First-principles data

[rev-vdW-DF2] AlP (space group P6₃/mmc, #194): volume = 25.1 Å³/atom
[PBE+D3(BJ)] ordered GaTe₀.₂₅Se₀.₆₂₅S₀.₁₂₅ (space group Pm, #6): volume = 25.7 Å³/atom
[MACE-MPA-0 (machine-learned potential)] MgZnSSe (space group P3m1): volume = 23.5 Å³/atom
[DFT-PBEsol] Al₃NPAs (space group P3m1, #156), biaxial ε∥ = +2%, (0001) plane: volume = 18.1 Å³/atom
[DFT (LDA)] TiGe₃C₄ (space group P3m1, #156): volume = 11.9 Å³/atom
[DFT-r2SCAN] MgSc2N2F2 (space group F-43m): volume = 13.1 Å³/atom
[DFT-PBE] Er2Mn6As5 (space group I4/mmm): volume = 16.3 Å³/atom
[AM05] CdZn₅O₆ (space group Cm, #8), biaxial ε∥ = +2.4%, (100) plane: volume = 12.7 Å³/atom
[DFT-PBE] Lu2CdS4 (space group Fd-3m), +0.8% biaxial strain in the (001) plane: volume = 24.7 Å³/atom [lab value: unstrained Lu2CdS4 (Fd-3m): volume = 23.41 Å³/atom (diffraction)]
[PET-OMat-S (machine-learned potential)] WPdSi (space group I4mm, #107): volume = 14.5 Å³/atom
[EAM (force field)] W₂CuAl₅ (space group P4/mmm, #123), uniaxial strain ∥ [100]: -0.8%: volume = 16.2 Å³/atom
[PET-OMat-S (machine-learned potential)] ZrSiC₂ (space group P6₃mc, #186): volume = 13.6 Å³/atom